Simulation summary

Task: estimate the rev-vdW-DF2 result for Al substituting for Mo in WMoTe4 in P-6m2 (1 in 4) (remark: doubtful: the moment doesn't fit the electron count, so bands are partly filled on this k-mesh).
Answer: calculated widest gap near the Fermi level 0.252 eV and calculated gap between filled and empty levels 0.000 eV

Q: What does DFT (PBE) give for Al substituting for Si in GeSiO4 in P21/c (1 in 6)?
A: The calculated widest gap near the Fermi level is 2.696 eV and the calculated gap between filled and empty levels is 0.000 eV.

Q: What does DFT (PBE) give for Sb substituting for Mo (next to 6 Se) in MoSeTe in P-6m2 (1 in 8)?
A: The calculated widest gap near the Fermi level is 0.225 eV and the calculated gap between filled and empty levels is 0.000 eV.

Q: What does RPBE give for Nb$_2$LiNaO$_6$ in R3?
A: The calculated widest gap near the Fermi level is 4.039 eV and the calculated gap between filled and empty levels is 4.039 eV.

Q: What does r2SCAN meta-GGA give for InAl3As4 in R3m?
A: The calculated widest gap near the Fermi level is 1.298 eV and the calculated gap between filled and empty levels is 1.298 eV.

Q: What does HSE06+D3(BJ) give for chlorine substituting for oxygen (site 3 of 4) in Hf$_3$ZrO$_8$ in P2/m (1 in 16) (remark: doubtful)?
A: The calculated widest gap near the Fermi level is 3.329 eV and the net spin moment of the cell is 1 μB.

Q: What does PBE+D3(BJ)+U give for chalcopyrite copper gallium ditelluride in I$\bar{4}$2d (under +1.6% of biaxial strain in the (001) plane)?
A: The calculated widest gap near the Fermi level is 0.386 eV and the calculated gap between filled and empty levels is 0.386 eV.
When unstrained CuGaTe2 (chalcopyrite, I-42d) is measured, the band gap is 1.23 eV.

Q: What does DFT (PBEsol) give for a neutral O vacancy (next to 6 Mg) in Mg4ZnO5 in C2/m (30-atom cell)?
A: The calculated widest gap near the Fermi level is 2.090 eV and the calculated gap between filled and empty levels is 2.090 eV.

Q: What does DFT (PBE) give for a neutral missing scandium atom (site 2 of 4) in InSc$_3$N$_4$ in C2/m (32-atom cell) (remark: doubtful: the moment doesn't fit the electron count, so bands are partly filled on this k-mesh)?
A: The calculated widest gap near the Fermi level is 1.159 eV and the calculated gap between filled and empty levels is 0.000 eV.

Task: estimate the HSE06 hybrid DFT result for zinc-blende boron monophosphide in F$\bar{4}$3m.
Answer: calculated widest gap near the Fermi level 1.974 eV and calculated gap between filled and empty levels 1.974 eV
In experiments on it, the band gap is 2.0 eV (adamantine, 300 K).

Task: estimate the PBE0@PBE result for a neutral missing oxygen atom (next to 4 Mg and 2 Zn) in Zn$_2$Mg$_5$O$_7$ in C2/m (56-atom cell).
Answer: calculated widest gap near the Fermi level 4.101 eV and calculated gap between filled and empty levels 4.101 eV

Q: What does HSE06@PBE give for α-germanium(II) telluride in R3m?
A: The calculated widest gap near the Fermi level is 0.692 eV and the calculated gap between filled and empty levels is 0.692 eV.
When it is measured, the band gap is 0.6 eV (distorted rock salt).

Q: What does DFT (PBEsol) give for Al$_2$PAs in R3m (under +1.2% of biaxial strain in the (0001) plane ({111} on the underlying cubic axes))?
A: The calculated widest gap near the Fermi level is 1.327 eV and the calculated gap between filled and empty levels is 1.327 eV.

Q: What does r2SCAN+D3(BJ)-ATM give for In$_6$Se$_5$S in Cm?
A: The calculated widest gap near the Fermi level is 0.787 eV and the calculated gap between filled and empty levels is 0.787 eV.

Q: What does LAK give for ZrHfGe$_2$O$_8$ in I$\bar{4}$?
A: The calculated widest gap near the Fermi level is 4.933 eV and the calculated gap between filled and empty levels is 4.933 eV.

Q: What does HSE06@PBE give for a neutral missing tin atom (site 1 of 4) in Sn$_4$SSe$_7$ in Pm (24-atom cell)?
A: The calculated widest gap near the Fermi level is 0.912 eV and the calculated gap between filled and empty levels is 0.912 eV.

Q: What does SCAN give for zinc incorporated on the gallium sublattice in Al2InGaO6 in R3 (site fraction 1/4)?
A: The calculated widest gap near the Fermi level is 3.537 eV and the calculated gap between filled and empty levels is 0.000 eV.

Q: What does r2SCANh give for Al$_3$GaN$_4$ in P3m1 (under +3% of biaxial strain in the (0001) plane)?
A: The calculated widest gap near the Fermi level is 4.257 eV and the calculated gap between filled and empty levels is 4.257 eV.
In experiments on Al0.75Ga0.25N (alloy, wurtzite, P63mc), the band gap is 5.25 eV (film, 300 K, deep-UV photoluminescence).

Task: estimate the PBE0@PBE result for Ga2AlInO6 in R3, No. 146.
Answer: calculated widest gap near the Fermi level 5.072 eV and calculated gap between filled and empty levels 5.072 eV

Task: estimate the HSE06@PBE result for rutile SnO2 in P42/mnm.
Answer: calculated widest gap near the Fermi level 2.757 eV and calculated gap between filled and empty levels 2.757 eV
Experimentally, it has a band gap of 3.54 eV (tetragonal, 300 K).

Q: What does HSE06@PBE give for antimony substituting for silicon in α-cristobalite silicon(IV) oxide in P4$_1$2$_1$2 (25% Sb)?
A: The calculated widest gap near the Fermi level is 3.350 eV, the calculated gap between filled and empty levels is 1.568 eV, the net spin moment of the cell is 1 μB and the largest spin moment on one atom is 0.183 μB.
Measurements on undoped SiO2 (amorphous, fused silica) find a band gap of 9.0 eV (298 K).

Q: What does HSE06 hybrid DFT give for Zn$_2$TiO$_4$ (dizinc titanate) in P4$_1$22?
A: The calculated widest gap near the Fermi level is 4.072 eV and the calculated gap between filled and empty levels is 4.072 eV.
Experiment gives Zn2TiO4 (cubic inverse spinel, Fd-3m) an optical gap of 3.56 eV (direct Tauc plot, phase assigned within multiphase powder, diffuse reflectance Tauc plot).

Task: estimate the DFT (PBEsol) result for wurtzite ZnO in P63mc.
Answer: calculated widest gap near the Fermi level 0.680 eV and calculated gap between filled and empty levels 0.680 eV
As measured, ZnO (P63mc) has a band gap of 3.4 eV (0 K).

Q: What does DFT (PBEsol) give for As substituting for S (site 3 of 6) in 18R-ZnS in R3m (16.7% As)?
A: The calculated widest gap near the Fermi level is 0.261 eV and the calculated gap between filled and empty levels is 0.000 eV.
Experiment gives undoped ZnS (cubic, F-43m) a band gap of 3.8 eV (single crystal).

Q: What does HSE06@PBE give for neutral interstitial sulfur in Sb$_2$SSeI$_2$ in Pmn2$_1$ (24-atom cell)?
A: The calculated widest gap near the Fermi level is 1.617 eV and the calculated gap between filled and empty levels is 1.617 eV.

Q: What does DFT-LDA give for Ta substituting for Sn in SnGeSi2O8 in Immm (1 in 4)?
A: The calculated widest gap near the Fermi level is 2.200 eV and the calculated gap between filled and empty levels is 0.000 eV.

Task: estimate the r2SCAN+D3(BJ) result for a neutral missing gallium atom (4-fold site) in inverse spinel magnesium gallium oxide in Imma (28-atom cell).
Answer: calculated widest gap near the Fermi level 2.076 eV and calculated gap between filled and empty levels 0.000 eV

Q: What does DFT (PBE) give for SnSi$_4$C$_5$ in R3m?
A: The calculated widest gap near the Fermi level is 0.844 eV and the calculated gap between filled and empty levels is 0.844 eV.

Task: estimate the r2SCAN+D3(BJ) result for a neutral missing selenium atom in skippenite (Bi$_2$Se$_2$Te) in R$\bar{3}$m (35-atom cell).
Answer: calculated widest gap near the Fermi level 0.540 eV and calculated gap between filled and empty levels 0.540 eV
Experiment gives undoped Bi2Se2Te (alloy, R-3m) a band gap of 0.25 eV (ARPES at 10-80 K).

Task: estimate the DFT-LDA result for GeAs5Te9 in Cm (middle pair).
Answer: calculated widest gap near the Fermi level 0.224 eV and calculated gap between filled and empty levels 0.000 eV

Q: What does DFT (PBEsol) give for neutral lithium in an interstitial position in HfZrGeSnO$_8$ in I$\bar{4}$ (24-atom cell)?
A: The calculated widest gap near the Fermi level is 2.912 eV and the calculated gap between filled and empty levels is 0.000 eV.

Q: What does HSE03 give for nitrogen substituting for oxygen (site 2 of 2) in SrTiO$_3$ (strontium titanium oxide) in P4/mmm (under +1% of biaxial strain in the (001) plane, 16.7% N)?
A: The calculated widest gap near the Fermi level is 0.800 eV, the calculated gap between filled and empty levels is 0.000 eV, the net spin moment of the cell is 0.999 μB and the largest spin moment on one atom is 0.575 μB.
When undoped SrTiO3 (Pm-3m) is measured, the band gap is 3.2 eV (298 K).